| Crystal | Space group | System | Method | Remark | Result | experiment |
|---|---|---|---|---|---|---|
| FeIrO₄ | No. 109 | - | HSE06 | - | calculated least direct gap 0.71 eV | - |
| ordered Ga₀.₅Al₀.₅PO₄ | No. 152 | - | r²SCAN | - | volume 12.9 Å³ per atom | - |
| MgAgAs-type PrPtBi | - | - | r²SCAN | 4f moments left out | magnetic moment 0.00 μB per atom | - |
| Ba2MgSi2O7 | P-421m | - | r²SCAN | - | magnetic moment 0.00 μB per atom | - |
| rhombohedral LaFeO₃ | No. 167 | - | HSE06 | - | formation energy -2.73 eV per atom | LaFeO3 (Pnma): formation enthalpy = -1374 kJ/mol, or -2.848 eV/atom (298 K) |
| W3Co3N | Fd-3m | - | r²SCAN | - | shear modulus 123 GPa; Young's modulus 324 GPa | - |
| Li₄SrAs₂ | No. 166 | - | r²SCAN+rVV10 | - | shear modulus 36 GPa; Young's modulus 83 GPa | - |
| ScFe₄Al₈ | No. 139 | (100) surface plane | r²SCAN | - | surface energy 1.69 J/m² | - |
| MgMoN2 | P63/mmc | - | r²SCANh | - | volume 9.6 Å³ per atom | volume = 9.68 Å³/atom (298 K, diffraction) |
| Ag₂SeO₄ | No. 70 | (001) surface plane | r²SCAN+rVV10 | - | surface energy 0.46 J/m² | - |
| CoNi | No. 166 | (011̄5) surface plane | r²SCAN | - | surface energy 2.54 J/m² | - |
| Pb₈Te | No. 139 | (321) surface plane | r²SCAN | - | surface energy 0.26 J/m² | - |
| ThMoC2 | Pnma | (112) surface | r²SCAN | - | surface energy 1.87 J/m² | - |
| orthorhombic perovskite NdScO₃ | - | - | r²SCAN+U | 4f moments left out | magnetic moment 0.00 μB per atom | - |
| Cr₈O₂₁ | No. 2 | - | HSE06 | - | calculated band gap 2.84 eV | - |
| orthorhombic Sb2Se3 | Pnma | - | r²SCAN+rVV10 | - | formation energy -0.29 eV per atom | formation enthalpy = -128 kJ/mol (at 298.15 K, by direct synthesis calorimetry) |